crystal; symmetry; method; remark; highest-frequency Γ mode without LO–TO splitting [1/cm]; expt.
BiB3O6; C2; r2SCAN+rVV10; without LO-TO splitting; 1374; highest zone-centre phonon = 1484 cm⁻¹ (single crystal, 300 K, polarized infrared reflectivity)
Na3Mg(CO3)2Cl; Fd-3; r²SCAN; without LO-TO splitting; 1565; -
cadmium iridium telluride (CdIr2Te4); #227; r2SCAN+rVV10; without LO-TO splitting; 201; -
RhGeSi2As3; P1; r2SCAN+rVV10; without LO-TO splitting; 430; -
As2O6Sr; #162; r²SCAN; without LO-TO splitting; 751; -
Ba3Lu4O24P6; #4; r²SCAN; without LO-TO splitting; 1174; -
K3S2Se2Ta; #42; r2SCAN+rVV10; without LO-TO splitting; 431; -
B2KNaO4; #155; r²SCAN; without LO-TO splitting; 1573; -
F4K2OTi; #99; r2SCAN+rVV10; without LO-TO splitting; 592; -
HI2In; #71; r²SCAN; without LO-TO splitting; 1197; -
FNa3Te; #194; r²SCAN; without LO-TO splitting; 322; -
sodium thallium bismuth selenide (Na2TlBiSe4); #166; r²SCAN; without LO-TO splitting; 198; -
cesium lanthanum actinium oxide (Cs2LaAcO4); #164; HSE06; without LO-TO splitting; 423; -
natrolite (Na2Al2Si3O10·2H2O); -; r²SCAN; without LO-TO splitting; 3705; -
potassium mercury scandium sulfide (KHgScS3); #11; r2SCAN+rVV10; without LO-TO splitting; 379; -
Li2CN2; P63/mmc; r²SCAN; without LO-TO splitting; 2226; Li2CN2 (I4/mmm): highest zone-centre phonon = 2035 cm⁻¹ (powder, diffuse-reflectance FTIR)
CaCuF4; I4/mcm; PBEsol+U; without LO-TO splitting; 499; -
NaAsF6; Cm; r²SCAN; without LO-TO splitting; 695; -
KNbWO6; P2; r²SCAN; without LO-TO splitting; 971; -
lithium zirconium sulfide (Li2ZrS3); #2; r²SCAN; without LO-TO splitting; 404; -
bromellite (beryllium oxide); -; r²SCAN; without LO-TO splitting; 897; highest zone-centre phonon = 1097 cm⁻¹ (bromellite, Raman)
potassium lanthanum palladium oxide (KLaPdO3); #12; r2SCAN+rVV10; without LO-TO splitting; 620; -
TlHgF2; C2/m; r2SCAN+rVV10; without LO-TO splitting; 349; -
TlAgSe; Pnma; r²SCAN; without LO-TO splitting; 155; -
actinium magnesium zirconium oxide (Ac2MgZrO6); #14; r²SCAN; without LO-TO splitting; 689; -
InBO3 (indium borate); #155; r²SCAN; without LO-TO splitting; 1236; -
Cl4I2Rb2Te; #2; r2SCAN+rVV10; without LO-TO splitting; 270; -
BaZrO3; Imma; r²SCAN; without LO-TO splitting; 799; BaZrO3 (cubic perovskite, Pm-3m): highest zone-centre phonon = 516 cm⁻¹ (single crystal, infrared reflectivity with Kramers-Kronig analysis)
calcium zinc phosphide (Ca2ZnP2); #36; r²SCAN; without LO-TO splitting; 302; -
beta-cadmium diphosphide; #96; r²SCAN; without LO-TO splitting; 467; highest zone-centre phonon = 465.7 cm⁻¹ (single crystal, infrared reflectance)
BaGa2O3S; Imm2; r²SCAN; without LO-TO splitting; 776; -
Br2CsISn; #127; r2SCAN+rVV10; without LO-TO splitting; 149; -